First-principles data

At the r2SCAN, corrected for spin-orbit coupling level, alpha-Ta2C shows a heat of formation of -0.71 eV per atom. In experiments on it, the formation enthalpy is -200.4 kJ/mol (powder, 298 K, torsion-effusion CO equilibrium pressures at 1740-1900 K). At the BEEF-vdW level, pyrite-type SiAs2 (Pa-3) shows a heat of formation of 0.12 eV per atom. Measurements on SiAs2 (Pbam) find a formation enthalpy of -11.1 kJ/mol (298 K, direct synthesis drop calorimetry). According to r2SCAN+D3, hexagonal Lu5In3 intermetallic (P63/mcm) has a heat of formation of -0.45 eV per atom. At the vdW-DF2 level, CsCl-type IrLu shows a heat of formation of -1.06 eV per atom. As measured, it has a formation enthalpy of -171 kJ/mol, or -0.886 eV/atom (298 K, high temperature calorimetry).